First-principles data

r2SCAN+rVV10 predicts that Sr2MnAs2 (Ibam) has a bulk modulus of 50 GPa. rev-vdW-DF2 predicts that Ta3Te (P4/nmm) has a density of 13.49 g/cm³, an energy above competing phases of -1 meV/atom and a states at Fermi level of 0.67 per eV per atom. HSE06, as a correction to r2SCAN+rVV10 gives a (001) slab of PbS3 (P21/m) (remark: from the mean of two faces 0.6 eV apart) an ionisation energy by HSE06 at the most stable face of 4.72 eV and an electron affinity by HSE06 of 4.28 eV. GGA-PBEsol predicts that In5Bi (R32) has a volume of 26.7 Å³ per atom. r2SCAN+U predicts that Zn7BeFe4(PO4)8 (P1) (remark: the magnetic order is undecided) has a largest atomic moment of 3.51 μB, a magnetisation of 0.30 T and a lead of parallel spins over the best other order of 0.0 meV per magnetic atom. r²SCAN gives a (0001) slab of HfZrAu2Ga2 (P-6m2) (remark: on the Hf side of (0001), with the saddle 0.65 eV below the gas) a barrier to splitting gaseous NH3 in r2SCAN of 0.00 eV. r²SCAN predicts that a (001) slab of LiRhGe (P4/nmm) has an adsorption energy of H by r2SCAN of -0.03 eV, an adsorption energy of CH3 by r2SCAN of 0.53 eV and an adsorption energy of H less that of CH3 by r2SCAN of -0.56 eV. r2SCAN+rVV10 gives NaClO4·2H2O (P-1) a magnetic moment of 0.00 μB per atom. r2SCANh gives Ga2SiTe (I-42d) a calculated band gap of 1.52 eV. r2SCAN+D4 gives CdSb-type ZnAs a volume of 19.2 Å³ per atom. As measured, ZnAs (Pbca) has a volume of 19.49 Å³/atom (300 K, diffraction). r²SCAN gives Lu2ZrO5 (C2/c) a magnetic moment of 0.00 μB per atom. r²SCAN gives dilute-limit Sc incorporation in Hf5BN4 (I4/m) a heat of solution of Sc of -1.02 eV, a heat of solution of Sc at saturation of 0.26 eV and a change of volume by one atom of Sc of -0.6 Å³. HSE06 gives Ba2CaWO6 (I4/m) a calculated least direct gap of 4.36 eV. In the lab, it shows an optical gap of 3.6 eV (at room temperature, from the onset of optical absorption). HSE06 predicts that Ba15CaCu8O24 (C2) (remark: the magnetic order is undecided) has a largest atomic moment of 0.62 μB, a magnetisation of 0.00 T and a lead of parallel spins over the best other order of -136 meV per magnetic atom. r2SCAN+U predicts that Bi2Mn13Al4Si2O28 (C2/m) (remark: the magnetic order is undecided) has a magnetic moment of 0.10 μB per atom. r²SCAN predicts that the (01-11) surface of alpha-quartz SiO2 (P3221) has an ionization energy of 8.31 eV. Measurements on SiO2 (amorphous) find an ionisation energy of 9.4 eV.